Calculated properties

Zn2GeSi2O8 (#12), Sb on the Si site, 10% Sb doping by PBEsol -> net spin magnetic moment per cell 1 μ_B, maximum site-projected spin moment 0.199 μ_B
rubidium rhodium fluoride Rb3RhF6 (#2), Ti on the Rh site, 1/4 substitution by LDA+U -> net spin magnetic moment per cell 1 μ_B, maximum site-projected spin moment 0.808 μ_B
Y4Ir2Pd intermetallic (#12) by vdW-DF-C09 -> theoretical bandgap 0.00 eV
ZrCd intermetallic (#129), (110) surface, 6.5 Å slab by HISS (remark: doubtful: it includes the strain energy of another functional's geometry) -> surface energy per unit area 1.54 J/m2
Pt2NiCuAl2 intermetallic (#160) by PBEsol -> average DOS within approximately ±0.4 eV of the Fermi level 0.572 states/eV per atom
Ba5Rh2Au (Fmmm), Ni substituting for Au, 1 in 4 by HSE06 -> average DOS within approximately ±0.4 eV of the Fermi level 0.521 states/eV per atom
1T-HfSe2 (P-3m1), sheet, 4 layers by r²SCAN+D3(BJ) -> VBM depth below vacuum 5.87 eV
Mo5Se9Te (Cm) by MS-PBEl -> theoretical bandgap 0.99 eV; vs experiment: MoSe1.8Te0.2 (alloy, P63/mmc): optical gap = 1.49 eV (1 layer, photoluminescence peak)
Ta2Mo2CN (#164) by PBEsol -> single-crystal elastic constant C33 465.0 GPa, single-crystal elastic constant C44 124.6 GPa, Poisson's ratio (Hill) 0.302, polycrystalline P-wave velocity 5.974 km s⁻¹, transverse acoustic velocity vT in polycrystalline form 3.180 km s⁻¹, elastic-constant Debye temperature TD 451.5 K
YNb2Pd9 intermetallic (#123), W on the Nb site, 1/8 substitution by r2SCAN -> ΔE_sub 2.20 eV
Ti3Ag2 intermetallic (#139), neutral Ti-site vacancy (next to 8 Ti), in the silver-rich limit, using a cell of 25 atoms by mBEEF (remark: doubtful: it includes the strain energy of another functional's geometry) -> E_f 1.75 eV
MgLa2Co2 intermetallic (#127), (101) surface, 8.7 Å slab by r2SCAN -> work function φ 2.37 eV
magnesium cadmium zinc sulfide Mg3CdZn4S8 (#156), neutral Cd on the Zn site (site 4 of 4), 64-atom simulation cell by r2SCAN -> mean radial displacement of the defect's first coordination shell (positive outward) 0.148 Å, maximum host-atom displacement Δr_max 0.205 Å
MnFe2CoNi2 (P4/mmm) by PBEsol -> a-axis length 2.438 Å, c-axis lattice parameter 10.62 Å, mass density 9.027 g/cm³, average distance from each atom to its closest neighbor 2.438 Å, shortest nearest-neighbor distance 2.438 Å
SnGe3Si10 (#8), neutral Ge-site vacancy (site 1 of 3), pure-element reservoirs, 28-atom supercell by r2SCAN (remark: doubtful: it includes the strain energy of another functional's geometry) -> E_f 3.66 eV
α-tin (#227), substitutional Ni, 1/32 substitution by r2SCAN -> average DOS within approximately ±0.4 eV of the Fermi level 0.265 states/eV per atom
zirconium gallium carbide Zr10Ga6C (#162), Ti on the Zr site (site 3 of 3), 10% Ti doping by BEEF-vdW -> average DOS within approximately ±0.4 eV of the Fermi level 0.857 states/eV per atom
antiperovskite Sr3SnO (#221), As on the Sn site, 25% As doping by r2SCAN -> a-axis length 5.109 Å, average distance from the impurity site to the 12 nearest atoms 3.611 Å, ΔV_atom/V_atom -2.197 %
cesium lanthanum lutetium sulfide Cs2LaLuS4 (#164), Hf on the La site, 1/4 substitution by DD-r²SCANH (remark: doubtful) -> net spin magnetic moment per cell 0.500 μ_B, maximum site-projected spin moment 0.075 μ_B
sodium lithium hafnium oxide Na2Li2HfO4 (#12), (001) surface, 6.1 Å slab by HSE06 -> theoretical bandgap 4.16 eV
calcium iridium germanide Ca3Ir2Ge4 (#12) by r2SCAN -> average DOS within approximately ±0.4 eV of the Fermi level 0.392 states/eV per atom
MoCo intermetallic (#51) by optB88-vdW -> average DOS within approximately ±0.4 eV of the Fermi level 1.008 states/eV per atom
copper tin phosphide Cu2SnP2 (#164), (11-20) surface, 3.8 Å slab by HSE06 -> average DOS within approximately ±0.2 eV of the Fermi level 0.477 states/eV per atom
ZrTiPd intermetallic (#129) by EAM (force field) (remark: doubtful: it relaxed to a cell whose proportions differ from the given one's by over 8%) -> lowest optical-branch frequency at the BZ center (negative for an imaginary mode) 87.73 cm-1
SrZn2In intermetallic (#160) by rev-vdW-DF2 (remark: doubtful: it includes the strain energy of another functional's geometry) -> ΔEf -0.25 eV per atom
MoCo2Al (P4/mmm), (110) surface, 9.5 Å film by LDA -> work function φ 4.86 eV
hafnium disulfide (#166), ultrathin sheet, 2L by r²SCAN+D3(BJ) -> VBM depth below vacuum 6.69 eV
Mg4Au3Ga intermetallic (#123) by r²SCAN+SOC (remark: doubtful: it includes the strain energy of another functional's geometry) -> ΔEf -0.49 eV per atom
Cd2Zn3S2Se3 (#160), (11-20) surface, 4.0 Å slab by PBEsol -> VBM depth below vacuum 5.88 eV
Hf4CN3 (#12), neutral Hf-site vacancy (site 4 of 4), 48-atom simulation cell by PBEsol -> average DOS within approximately ±0.4 eV of the Fermi level 0.234 states/eV per atom
CoSi (R-3m) by r2SCAN -> B0 219 GPa; vs experiment: CoSi (P213): bulk modulus = 207 GPa
Ti5MnIr6 intermetallic (#71), Pt on the Ir site (13-fold site), 1/12 substitution by PBEsol -> average DOS within approximately ±0.4 eV of the Fermi level 0.612 states/eV per atom, DOS spin polarization near EF -3.01 %, net spin magnetic moment per cell 2.729 μ_B, maximum site-projected spin moment 2.170 μ_B